{"formula": "AlGa2As2Sb", "sg": "P3m1", "xc": "DFT-r2SCAN", "calculated VBM–CBM gap [eV]": 0.3}
{"formula": "ordered W0.5Mo0.5O3", "sg": "P4/mmm", "case": "under 2.5 GPa", "xc": "DFT (LDA)", "calculated VBM–CBM gap [eV]": 0.0}
{"formula": "fluorite-type Al2Pt", "sg": "Fm-3m", "case": "(001) biaxial strain, ε = -2%", "xc": "DFT-r2SCAN", "calculated VBM–CBM gap [eV]": 0.0, "experiment": "unstrained Al2Pt (Fm-3m): band gap 0 eV (a metal, no gap)"}
{"formula": "thortveitite-type Cd2As2O7", "sg": "C2/m", "xc": "HSE06@PBE", "calculated VBM–CBM gap [eV]": 3.2}
{"formula": "tantalum tungsten sulfide (Ta2WS6)", "sg": "Cm", "case": "(001) in-plane biaxial strain of +2%, no out-of-plane cell relaxation", "xc": "DFT (LDA)", "calculated VBM–CBM gap [eV]": 0.0}
{"formula": "ordered In1.5Al0.5O3", "sg": "R3", "case": "(0001) biaxial strain, ε = -1.6%", "xc": "HSE06@PBE", "calculated VBM–CBM gap [eV]": 3.7}
{"formula": "yttrium scandium indium nitride (YSc2InN4)", "sg": "I-4m2", "case": "-1% strain applied along the [110] axis", "xc": "GLLB-SC", "calculated VBM–CBM gap [eV]": 2.2}
{"formula": "B1 BaSe", "case": "under 0.5 GPa", "xc": "GW (G₀W₀@LDA)", "calculated VBM–CBM gap [eV]": 2.8, "experiment": "BaSe (NaCl type, Fm-3m) at ambient pressure: band gap 3.42 eV (single crystal, 2 K, indirect, X conduction band to Γ valence band)"}
{"formula": "MoW3Se6Te2", "sg": "P3m1", "xc": "GW (G₀W₀@PBE)", "calculated VBM–CBM gap [eV]": 0.9}
{"formula": "demicheleite-(Cl) (BiSCl)", "xc": "PBEsol+D3(BJ)", "calculated VBM–CBM gap [eV]": 1.7, "experiment": "band gap 1.89 eV (SbSI type)"}
{"formula": "ordered MoS0.5Se1.5", "sg": "P-6m2", "xc": "LDA (VWN)", "calculated VBM–CBM gap [eV]": 0.3}
{"formula": "Sn2Zr2SSe7", "sg": "Cm", "case": "(100) biaxial strain, ε = -4.5%", "xc": "DFT (LDA)", "calculated VBM–CBM gap [eV]": 0.0}
{"formula": "PdB3P3", "sg": "Amm2", "xc": "DFT (LDA)", "calculated VBM–CBM gap [eV]": 0.0}
{"formula": "MgZnO2", "sg": "P-4m2", "case": "+3% shear strain between [100] and [001]", "xc": "DFT-r2SCAN", "calculated VBM–CBM gap [eV]": 2.4, "experiment": "Mg0.5Zn0.5O (alloy): band gap 4.5 eV (film, metastable solid solution)"}
{"formula": "potassium lithium selenide (K5LiSe3)", "sg": "P-62m", "case": "under 2 GPa", "xc": "DFT-PBE", "calculated VBM–CBM gap [eV]": 1.5}
{"formula": "hcp Lu", "case": "-2.25% strain applied along the [0001] axis", "xc": "DFT-r2SCAN", "calculated VBM–CBM gap [eV]": 0.0, "experiment": "unstrained Lu (P63/mmc): band gap 0 eV (a metal, no gap)"}